Calculated properties

HSEsol gives the (110) ThSiO4 surface (space group #141) (7.6 Å film) a VBM depth below vacuum of 8.07 eV. SCAN predicts that a sheet of Si4H (with Br for the outermost H) has a VBM depth below vacuum of 5.66 eV. LDA predicts that a sheet of Ge2BiSb3Te8 (space group #6) (1 layer) (remark: doubtful) has a VBM depth below vacuum of 5.16 eV. vdW-DF-cx predicts that the (11-20) CsRbClI surface (space group #160) (10.2 Å film) has a VBM depth below vacuum of 4.91 eV. optB88-vdW gives the (100) Sc5InN6 surface (space group #12) (9.6 Å film) a VBM depth below vacuum of 3.77 eV. WC gives a sheet of WSTe (space group P63mc) (2 layers) (remark: doubtful) a VBM depth below vacuum of 3.15 eV. r²SCAN+rVV10 gives a sheet of SnPtS2Se2 (space group #12) (2 layers) a VBM depth below vacuum of 5.65 eV. Experimentally, GaS (P63/mmc) has an ionisation energy of 6.5 eV (ultraviolet photoemission in ultrahigh vacuum). HSE06@PBE predicts that a sheet of GaS (space group #187) (3 layers) has a VBM depth below vacuum of 6.29 eV. PBE+D3(BJ) predicts that a sheet of Sn3S4Se2 (space group #12) (2 layers) has a VBM depth below vacuum of 6.10 eV. PBEsol gives the (001) ScInN2 surface (space group #141) (6.8 Å film) a VBM depth below vacuum of 3.89 eV. r2SCAN gives a (110) film of HgSe (about 9 Å thick, with S for the outermost Se) a VBM depth below vacuum of 5.69 eV. PBEsol+D3 gives a neutral Si antisite on the P site (SiP) (site 1 of 3) in a sheet of SiP (36-atom cell) (remark: doubtful) a VBM depth below vacuum of 5.51 eV. As measured, the (110) surface of ZnS (F-43m) has an ionisation energy of 7.5 eV ((110) face, photoemission). PBEsol predicts that the (110) zinc-blende ZnS surface (space group #216) (7.6 Å film) has a VBM depth below vacuum of 6.05 eV. HSE06 gives the (11-20) Cd5SeTe4 surface (space group #160) (9.2 Å film) a VBM depth below vacuum of 5.90 eV. PBE gives the (0001) surface of AlP (space group R-3m) (6.6 Å film) a VBM depth below vacuum of 5.59 eV. vdW-DF-cx gives the (001) surface of Ruddlesden-Popper Ba2ZrO4 (space group I4/mmm) (20.2 Å film) a VBM depth below vacuum of 3.30 eV. LDA predicts that the (11-20) PbSnSeTe surface (space group #160) (4.4 Å film) has a VBM depth below vacuum of 4.95 eV. HSE06@PBE gives the (100) ZnSiO3 surface (space group #12) (11.8 Å film) a VBM depth below vacuum of 7.74 eV. LAK gives a neutral Se-on-Te antisite (site 5 of 5) in a sheet of Bi3Sb3Se4Te5 (30-atom cell) (remark: doubtful) a VBM depth below vacuum of 5.21 eV. PBEsol predicts that the (11-20) Pb5S3SeTe surface (space group #160) (4.3 Å film) has a VBM depth below vacuum of 4.78 eV. PBE predicts that the (100) CdZn4STe4 surface (space group #44) (4.3 Å film) has a VBM depth below vacuum of 5.53 eV. Experimentally, CdTe (F-43m) has an ionisation energy of 5.8 eV. LDA predicts that the (10-10) wurtzite CdTe surface (space group #186) (15.9 Å film) has a VBM depth below vacuum of 5.43 eV. r²SCAN+rVV10 gives a sheet of gamma-InSe (space group #160) (2 layers) a VBM depth below vacuum of 5.92 eV. PBEsol predicts that the (100) Cs2S3 surface (space group #36) (15.1 Å film) has a VBM depth below vacuum of 4.27 eV.